First-principles data

hexagonal magnesium diboride, under 10 GPa pressure by DFT (PBEsol) → volume strain εV -5.903 %
Li3Ca in Pm-3m by PET-OMAD-S (machine-learned potential) → heat of formation 0.05 eV atom⁻¹
TiRhCoAl in P4mm by DFT (PBE) → V/N 13.4 Å3/atom
antifluorite dilithium selenide, under uniaxial strain of +0.8% in the [001] direction by GW (G₀W₀@PBE) → computed direct gap Eg,dir 5.072 eV
Na8S3O in Pm-3m by DFT (PBEsol) → bulk elastic modulus 32 GPa
cubic trilithium bismuthide in Fm-3m by PET-OMAD-S (machine-learned potential) → VRH shear modulus G 19.14 GPa, VRH Young's modulus 46.67 GPa, single-crystal elastic constant C11 36.46 GPa, single-crystal elastic constant C12 23.28 GPa, single-crystal elastic constant C44 37.66 GPa, Poisson's ratio (Voigt–Reuss–Hill average) 0.219
HInO2 in Pmn2_1 by PET-OMAD-S (machine-learned potential) → V/N 9.9 Å3/atom; vs experimental value: volume = 9.80 Å³/atom (diffraction)
ordered ZnTe0.75Se0.25 in P-43m by Stillinger-Weber (force field) → VRH shear modulus G 25.76 GPa, VRH Young's modulus 68.17 GPa, maximum phonon frequency at Γ (simulation cell) 301.7 cm^-1, mixing enthalpy with respect to F-43m ZnSe and F-43m ZnTe 10.24 meV per atom, Poisson's ratio (Voigt–Reuss–Hill average) 0.323, polycrystalline longitudinal sound velocity 4.204 km/s
LaOs2Si2 in I4/mmm by PET-OMAD-S (machine-learned potential) → single-crystal elastic constant C44 85.37 GPa, Poisson's ratio (Voigt–Reuss–Hill average) 0.266, polycrystalline longitudinal sound velocity 4.696 km/s, polycrystalline shear wave velocity 2.652 km/s, Debye temperature (elastic) 337.8 K
NaIn in Fd-3m by r2SCAN meta-GGA → ρ(300 K) 28.4 micro-ohm cm
SrGaSnH in P3m1, +1.6% biaxial strain parallel to (0001), zero out-of-plane strain by DFT (PBE) → strain energy 4.266 meV per atom, mean in-plane stress σ∥ (positive = tensile) 1.894 GPa
Ru3Mo in Pm-3m by r2SCAN meta-GGA (remark: doubtful) → ⟨vF⟩ 5.232 10⁵ m/s
HfNbC2 in P4/mmm by DFT (PBEsol) (remark: without LO-TO splitting) → highest Γ-point phonon frequency 633 cm^-1
NiAs-type ScTe in P63/mmc by DFT (PBEsol) → (ρλ)_avg over directions 17.31 10⁻¹⁶ Ω m², ρ0λ within the basal plane 21.42 10⁻¹⁶ Ω m², ρλ along the c-axis 12.51 10⁻¹⁶ Ω m², Poisson's ratio (Voigt–Reuss–Hill average) 0.269, polycrystalline longitudinal sound velocity 4.583 km/s, polycrystalline shear wave velocity 2.575 km/s
IrCu in P-6m2 by PBEsol+SOC → heat of formation 0.12 eV atom⁻¹
antifluorite Rb2Te in Fm-3m by r2SCAN meta-GGA (remark: doubtful) → harmonic average of the effective mass of holes over crystal directions 2.496 m₀
CaCuO2 in P4/mmm by r2SCAN meta-GGA → lowest optical phonon frequency at Γ (imaginary shown as negative) 132.4 cm^-1
L12 Ni3Ge in Pm-3m, under uniaxial strain of +2.4% in the [111] direction by DFT (PBEsol) → V/N 11.1 Å3/atom
rutile iridium(IV) oxide, -2.4% biaxial strain parallel to (001) by SevenNet-0 (machine-learned potential) → V/N 10.7 Å3/atom; vs experimental value: unstrained IrO2 (P42/mnm): volume = 10.68 Å³/atom (diffraction)
rock salt magnesium monosulfide in Fm-3m, under uniaxial strain of +3% in the [001] direction by DFT (PBEsol) → polycrystalline longitudinal sound velocity 7.313 km/s, polycrystalline shear wave velocity 4.434 km/s, Debye temperature (elastic) 559.9 K
WCu2Pt in P4/mmm by r2SCAN meta-GGA → (ρλ)_avg over directions 6.942 10⁻¹⁶ Ω m², ρ0λ within the basal plane 5.438 10⁻¹⁶ Ω m², ρλ along the c-axis 15.55 10⁻¹⁶ Ω m², Poisson's ratio (Voigt–Reuss–Hill average) 0.423, polycrystalline longitudinal sound velocity 4.170 km/s, polycrystalline shear wave velocity 1.523 km/s
Os in P63/mmc by DFT (PBEsol) → density of states within about 0.2 eV of the Fermi energy 0.575 states/eV per atom, ⟨vF⟩ 7.955 10⁵ m/s, VRH shear modulus G 280.1 GPa, VRH Young's modulus 694.4 GPa, single-crystal elastic constant C11 802.8 GPa, single-crystal elastic constant C12 251.6 GPa; vs experimental value: shear modulus = 275.2 GPa (single crystal, Hill average of measured single-crystal constants), Young's modulus = 675.2 GPa (single crystal, Hill average of measured single-crystal constants), C11 = 749.5 GPa (single crystal, 300 K), C12 = 229.9 GPa (single crystal, 300 K)
indium monoantimonide by PET-OMAD-S (machine-learned potential) → Poisson's ratio (Voigt–Reuss–Hill average) 0.293, polycrystalline longitudinal sound velocity 3.749 km/s, polycrystalline shear wave velocity 2.028 km/s, Debye temperature (elastic) 206.7 K; vs experimental value: Poisson's ratio = 0.298 (isotropic average of measured elastic constants), longitudinal speed of sound = 3.7 km/s, transverse speed of sound = 1.91 km/s (293 K), Debye temperature = 203 K (referred to 0 K)
rhombohedral germanium(II) telluride by r2SCAN meta-GGA → V/N 27.9 Å3/atom; vs experimental value: GeTe (Fm-3m): volume = 27.27 Å³/atom (diffraction)
K4ZnAs2 in R-3m, +1% biaxial strain in the (0001) plane by DFT-LDA → strain energy 0.852 meV per atom, mean in-plane stress σ∥ (positive = tensile) 0.400 GPa
GaBPSb in P3m1 by GLLB-SC → harmonic average of the effective mass of holes over crystal directions 0.240 m₀
Nb3Ag in Cmmm, with the lattice vectors of Mo3Ag by DFT (PBEsol) → average nearest-neighbor distance 2.692 Å, average first-shell bond length around the Nb site 2.870 Å
Pd3Cu3Sn2 in P-6m2 by DFT (PBEsol) → ρ(300 K) 14.4 micro-ohm cm
MgGeO2 in R-3m by LDA+U → V/N 10.9 Å3/atom
copper scandium oxide in R-3m, with the lattice vectors of CuInO2 by DFT (PBEsol) (remark: doubtful) → conduction-band effective mass 0.77 m₀
zinc blende ZnO by PET-OMAD-S (machine-learned potential) → direction-averaged lattice contribution to the thermal conductivity at 300 K 52.59 W/(m·K), average κL at 300 K (isotopically pure) 58.35 W/(m·K); vs experimental value: ZnO (wurtzite, P63mc): thermal conductivity = 0.54 W/(cm K) (300 K)
K2O6BrCl in R3m by SevenNet-0 (machine-learned potential) → V/N 18.6 Å3/atom